First-principles data

Nb2Fe3Sn2 [R3m] by PET-OMat-S (machine-learned potential) → Voigt–Reuss–Hill shear modulus 71.79 GPa, modulus of elasticity (Hill average) 188.5 GPa, C11 261.8 GPa, C12 128.0 GPa, C13 120.0 GPa, C33 252.7 GPa
zinc oxide (ZnO), +2.4% biaxial strain in the (10-10) plane, other dimensions held by HSE06 → CBM effective mass 0.23 m_e [lab value: unstrained ZnO (wurtzite, P63mc): electron mass = 0.24 m_e]
trigonal Cd3Se2Te [P3m1, no. 156] by HSE06 → theoretical energy gap 0.96 eV
rhombohedral manganese telluride (MnTe) [R-3m, no. 166] by SevenNet-l3i5 (machine-learned potential) → mean atomic volume 23.8 A^3/atom [lab value: MnTe (P63/mmc): volume = 26.62 Å³/atom (diffraction)]
tetragonal ruthenium selenide (RuSe2) [P4_2/mnm, no. 136] by OFR2 (remark: doubtful: the average over energy may be far from the value at the Fermi level itself, and can even change the other way) → DOS within ~0.2 eV of EF 0.494 states/eV per atom
monoclinic intermetallic TiTa2W8 [C2/m, no. 12] by PET-MAD-S 1.6 (machine-learned potential) → Voigt–Reuss–Hill shear modulus 97.89 GPa, modulus of elasticity (Hill average) 253.7 GPa, Voigt-Reuss-Hill Poisson ratio ν_VRH 0.296, aggregate compressional wave velocity VP 4.402 km/s, vt (polycrystal) 2.370 km/s, elastic-constant Debye temperature TD 310.8 K
rhombohedral cesium dysprosium oxide (CsDyO2) [R-3m, no. 166] by PBEsol (remark: doubtful: the average over energy may be far from the value at the Fermi level itself, and can even change the other way) → DOS within ~0.2 eV of EF 1.281 states/eV per atom
Sn3Ge2 [Cm], +3.6% shear strain between [100] and [010] by HSEsol → DOS within ~0.2 eV of EF 0.372 states/eV per atom
tetragonal intermetallic Ba5AuZn4 [P4/mmm, no. 123] by r²SCAN+SOC → mean atomic volume 33.3 A^3/atom
cubic intermetallic Zr6AgSn [Pm-3, no. 200] by PBEsol → mean atomic volume 21.0 A^3/atom
Tl2YBiS4 [P2/m] by PET-OMAD-S (machine-learned potential) → incompressibility 47 GPa
monoclinic strontium calcium bromide (Sr2CaBr6) [C2/m, no. 12], -1.5% uniaxial strain along [001] by r²SCAN+D3(BJ) → mean atomic volume 33.6 A^3/atom
Bi4As2S3 [P-3m1] by HSE06+D3 → theoretical minimum direct band gap 1.201 eV
hexagonal BaCaSbH [P6_3mc, no. 186] by r2SCAN → C33 32.00 GPa, C44 19.52 GPa, Voigt-Reuss-Hill Poisson ratio ν_VRH 0.279, aggregate compressional wave velocity VP 3.530 km/s, vt (polycrystal) 1.955 km/s, elastic-constant Debye temperature TD 202.3 K
orthorhombic TiNiPt2AlGa [Pmm2, no. 25], Pmm2 order with 100% unlike pairs by optPBE-vdW (remark: doubtful: it includes the strain energy of another functional's geometry) → relative energy vs. the Pmm2 ordering with 0% heteroatomic pairs -4.322 meV/atom
trigonal rubidium iridium sulfide (RbIrS2) [P-3m1, no. 164] by GW (G0W0 from HSE06) → theoretical energy gap 2.54 eV